Computed values

According to r2SCAN+D3(BJ), Al substituting for Zn in MgZnO2 (P-4m2) (1 in 8) (remark: doubtful) has a substitution energy of -2.32 eV.

At the DFT-PBEsol level, white tin (Sn) shows a volume of 26.7 Å³/atom. Experimentally, it has a volume of 27.06 Å³/atom (298 K, diffraction).

At the DFT-PBE level, a (112̄0) slab of TlInS₂-II (7.7 Å film) (remark: doubtful: it includes the strain energy of another functional's geometry) shows a surface energy of 0.16 J/m2.

According to DFT (LDA), a (110) slab of Fe₃Co₂Pt (P4/mmm) (7.8 Å film) has a work function of 4.84 eV.